Calculated properties

## rhombohedral Cd₄SSeTe₂ [#160]
hybrid DFT (HSE06) results
computed smallest direct gap: 0.906 eV

## hexagonal Sc₂TeSeH₂ [#187]
HISS results
computed smallest direct gap: 1.708 eV

## tetragonal Rb₂Ca₂SbBi [#99], +1.5% [100] uniaxial strain
HISS+SOC results
computed smallest direct gap: 1.579 eV

## tetragonal Zn₂SnGeAs₄ [#82]
hybrid DFT (HSE06) results
computed smallest direct gap: 0.824 eV
hole mass (harmonic mean over directions): 0.109 m_e

## trigonal NaLiNb₂S₄ [#164]
DFT (LDA) results
computed smallest direct gap: 1.552 eV

## Li2InGaO4 [I-4], at 12 GPa
DFT (LDA) results
computed smallest direct gap: 2.418 eV

## cubic CsK₃AuCl₃ [#221], +3% biaxial (111) strain at constant perpendicular cell length
hybrid DFT (HSE06) results
computed smallest direct gap: 4.593 eV

## orthorhombic MgLiVO₄ [#63], under 5 GPa
optB88-vdW results
computed smallest direct gap: 3.712 eV
measured: MgLiVO4 (Cmcm) at ambient pressure: band gap = 3.43 eV (powder, UV-Vis diffuse reflectance)

## cotunnite hafnium dioxide [#62], under biaxial strain of +1.2% in the (001) plane
hybrid DFT (HSE06) results
computed smallest direct gap: 5.046 eV
energy relative to the unstrained cell: 3.905 meV/atom
mean in-plane stress, positive in tension: 5.151 GPa
measured: unstrained HfO2 (phase not stated): smallest direct gap = 5.9 eV

## InAl5As3P3 [P3m1]
WC results
computed smallest direct gap: 1.127 eV

## rhombohedral Rb₃Al₂GaBi₃H₃ [#146]
evGW@r²SCAN results
computed smallest direct gap: 1.115 eV

## tetragonal Mg₂HgZn₂Se₅ [#119], under 1 GPa
hybrid DFT (HSE06) results
computed smallest direct gap: 1.960 eV

## monoclinic CaMg₂Al₂N₄ [#8]
HSEsol results
computed smallest direct gap: 3.462 eV

## Rb2SnHg2Te4 [C2/m]
HSEsol results
computed smallest direct gap: 1.216 eV
hole mass (harmonic mean over directions): 0.645 m_e

## CaPtAs2O8 [C2/m]
GW (G0W0 from r²SCAN) results
computed smallest direct gap: 3.943 eV

## monoclinic Cd₂Ge₂AsP₃ [#5], -1% [100] uniaxial strain
r²SCAN+rVV10 results
computed smallest direct gap: 1.014 eV

## In2Ga2Se3Te [Cm], +1% biaxial strain in the (100) plane
r²SCAN+rVV10 results
computed smallest direct gap: 0.652 eV

## Pb3Zn2Te5 [I-4m2], on the lattice of Hg3Zn2Te5
hybrid DFT (HSE06) results
computed smallest direct gap: 0.414 eV

## tetragonal CaMg₂NAs [#123]
MN15 results
computed smallest direct gap: 2.292 eV
median energy of the optical transitions: 6.162 eV

## orthorhombic CaMgHf₂O₆ [#44]
r²SCAN+D3(BJ)-ATM results
computed smallest direct gap: 4.421 eV

## triclinic KHgBiBr₃Cl₃ [#1]
SOGGA results
computed smallest direct gap: 2.697 eV

## delafossite silver aluminum oxide [#166]
hybrid DFT (HSE06) results
computed smallest direct gap: 4.194 eV

## triclinic SnPb₂O₄ [#1], under biaxial strain of +1.5% in the (001) plane
hybrid DFT (HSE06) results
computed smallest direct gap: 2.905 eV

## trigonal Sr₃OTe₂ [#164]
MS2 results
computed smallest direct gap: 1.870 eV